| Crystal | Symmetry | Case | Method | Cell volume per atom [Å³ per atom] | measured |
|---|---|---|---|---|---|
| Ti2Sn | I4/mcm | - | r2SCAN meta-GGA | 19.5 | Ti2Sn (P63/mmc): volume 17.81 Å³/atom (diffraction) |
| FeCo4Ni7 | P4/mmm | - | r2SCAN meta-GGA | 10.7 | - |
| Y16Bi15CrO48 | P1 | - | r2SCAN meta-GGA | 15.9 | - |
| Ag8HgZn15B8O32 | I-4 | - | r2SCANh | 10.4 | - |
| Ag16CdB15Se32 | I-4 | - | r2SCANh | 19.5 | - |
| ScTi2VC4 | Cmmm | - | r2SCAN meta-GGA | 10.3 | - |
| CaZn4S5 | P3m1 | - | r2SCAN meta-GGA | 21.5 | - |
| YAlSe3 | P21/c | - | r2SCAN meta-GGA | 27.7 | - |
| MgTiTeO6 | P42nm | - | r2SCAN+U | 10.8 | - |
| KNaSe | P4/nmm | - | r2SCAN+rVV10 | 28.2 | KNaSe (Pnma): volume 28.00 Å³/atom (diffraction) |
| FeVMoO7 | P-1 | - | HSE06 hybrid DFT | 14.4 | volume 14.30 Å³/atom (153 K, diffraction) |
| Ca7Cu16MoS16 | C2/m | - | r2SCAN meta-GGA | 16.9 | - |
| Y2Co2Ga | Immm | no spin | r2SCAN meta-GGA | 18.1 | - |
| Sr2Pt7In12 | P-6 | - | r2SCAN meta-GGA | 21.7 | - |
| alpha-cristobalite GeO2 | P41212 | - | r2SCAN meta-GGA | 14.7 | GeO2 (P42/mnm): volume 9.23 Å³/atom (diffraction) |
| sodium zirconate (Na2ZrO3) | C2/c | - | HSE06 hybrid DFT | 12.5 | - |